Calculated properties

Formula	Symmetry	Case	Theory	Remark	Result	measured
Na$_{3}$AgSb$_{4}$Se$_{7}$S	No. 8	-	BLYP	doubtful: it includes the strain energy of another functional's geometry	enthalpy of mixing ΔH$_{mix}$ from the R3m end members Ag$_{4}$Sb$_{4}$Se$_{7}$S and Na$_{4}$Sb$_{4}$Se$_{7}$S -2.563 meV atom⁻¹	-
Mo$_{4}$S$_{6}$TeSe	-	two-dimensional (2D) nanosheet	RPBE	doubtful: it includes the strain energy of another functional's geometry	E$_{f}$ -0.7 eV per atom	-
In$_{3}$GaTe$_{2}$Se$_{2}$(100) surface	No. 5	slab thickness = 8.2 Å	DFT-LDA	-	theoretical direct gap E$_{g}$,dir 0.978 eV	-
WC-type TaN(11$\bar{2}$0) surface	-	slab thickness = 10.2 Å	DFT (PBEsol)	-	surface energy σ 3.5 J m⁻²	-
In$_{2}$AlP$_{3}$(100) surface	No. 44	slab thickness = 8.1 Å	HSE06@PBE	-	theoretical bandgap energy 2.1 eV	-
CsLuS$_{2}$(11$\bar{2}$0) surface	No. 194	slab thickness = 5.9 Å	PBEsol+D3	-	theoretical bandgap energy 1.8 eV	-
HfTaN$_{2}$(11$\bar{2}$0) surface	No. 187	slab thickness = 6.0 Å	r2SCAN meta-GGA	-	theoretical bandgap energy 0.0 eV	-
NbWReS6	Cm	-	MACE-MPA-0+D3(BJ) (machine-learned potential)	-	E$_{f}$ -0.9 eV per atom	-
Mg$_{3}$Zn$_{3}$Te$_{5}$Se	No. 157	-	DFT (PBEsol)	-	K$_{0}$ 43 GPa	-
MoSSe	-	two-dimensional (2D) nanosheet	DFT (PBE)	-	theoretical bandgap energy 1.7 eV	-
Ba$_{2}$SrP$_{2}$O$_{8}$	No. 166	neutral Sr on the Ba site, 26-site supercell, all Δμ = 0 relative to the elemental phases	WC	-	formation energy E$_{f}$ 0.1 eV	-
GaAl$_{2}$Sb$_{3}$(11$\bar{2}$0) surface	No. 156	slab thickness = 4.3 Å	DFT (PBEsol)	-	electron affinity (EA) 3.8 eV	-
M'-YTaO4	P2/c	(010) surface, 11.1 Å film	DFT (PBE)	-	theoretical bandgap energy 4.1 eV	YTaO4 (P2/c): optical gap = 5.1 eV (at an unstated temperature, from absorption and luminescence, on a powder)
CsGeBr$_{2}$Cl(010) surface	No. 8	slab thickness = 4.0 Å	rSCAN	-	electron affinity (EA) 2.3 eV	-
ZnSnSb2	I-42d	Ga substituting for Sn, 1 in 8	PET-OMat-S (machine-learned potential)	-	energy of substitution 0.0 eV	-
Si$_{2}$CGe(11$\bar{2}$0) surface	No. 156	slab thickness = 8.5 Å	DFT (PBE)	doubtful: it includes the strain energy of another functional's geometry	surface energy σ 0.1 J m⁻²	-
monoclinic LaTaO$_{4}$	No. 14	-	DFT (PBEsol)	-	a-axis lattice constant 7.627 Å; lattice constant b 5.530 Å; c-axis length 7.786 Å	a = 7.701, b = 5.561 Å (monoclinic P21/c, ceramic, powder XRD, on the paper's own axes)
ordered NiGe$_{0.5}$Si$_{0.5}$	No. 11	-	optB88-vdW	-	theoretical bandgap energy 0.0 eV	-
CdI2-type FeI$_{2}$	-	two-dimensional (2D) nanosheet, 4 monolayers	DFT-LDA	-	magnetization M 1.3 Bohr magnetons per atom	-
ordered PbSe$_{0.5}$Te$_{0.5}$(11$\bar{2}$0) surface	No. 166	slab thickness = 4.4 Å	DFT (PBEsol)	-	electron affinity (EA) 3.5 eV	-
ordered HgSe$_{0.5}$Te$_{0.5}$(11$\bar{2}$0) surface	No. 156	slab thickness = 4.6 Å	DFT (PBE)	-	VBM depth below vacuum 5.4 eV	-
CaPtGa	Pnma	(010) surface, 6.6 Å film	r2SCAN meta-GGA	-	workfunction 3.3 eV	-
ordered Mg$_{0.5}$Zn$_{0.5}$Se	No. 186	-	PET-MAD-S 1.6 (machine-learned potential)	-	cell volume per atom 25 Å³ per atom	-
strontianite (SrCO$_{3}$)	No. 62	-	HSE06@PBE	-	theoretical bandgap energy 6.5 eV	-
GaAlNP	No. 160	neutral vacant Al site, 28-site supercell, all Δμ = 0 relative to the elemental phases	DFT-LDA	doubtful: it includes the strain energy of another functional's geometry	formation energy E$_{f}$ 3.8 eV	-
TiSnS$_{4}$	No. 164	As substitutional on S (next to 3 Ti), -1.2% (0001) epitaxial strain, dopant fraction 1/16	PBE+D3(BJ)	-	energy of substitution 2.1 eV	-
InAl5N6	Cm	-	DFT (PBEsol)	-	a-axis lattice constant 11.67 Å; lattice constant b 3.171 Å; c-axis length 7.528 Å; crystallographic density D$_{x}$ 4.114 g/cm3; nearest-neighbor distance averaged over all atoms 1.906 Å; β (conventional cell) 104.6 °	-
Sc$_{3}$In$_{2}$AlN$_{6}$(100) surface	No. 12	slab thickness = 4.8 Å	DFT (PBEsol)	-	surface energy σ 2.2 J m⁻²	-
rock-salt ZrC(110) surface	-	slab thickness = 9.9 Å	DFT-LDA	-	mean density of states in a window of roughly ±0.2 eV centred on E$_{F}$ 0.347 states/eV per atom	-
ilmenite KSbO$_{3}$(11$\bar{2}$0) surface	-	slab thickness = 8.2 Å	r2SCAN meta-GGA	-	electron affinity (EA) 3.8 eV	-
ordered Ga$_{0.5}$Al$_{0.5}$N(010) surface	No. 8	slab thickness = 6.3 Å	PBE+D3	-	electron affinity (EA) 3.5 eV	-
SnSe$_{2}$	No. 227	-	HSE06@PBE	-	theoretical bandgap energy 0.9 eV	SnSe2 (P-3m1): band gap = 1.03 eV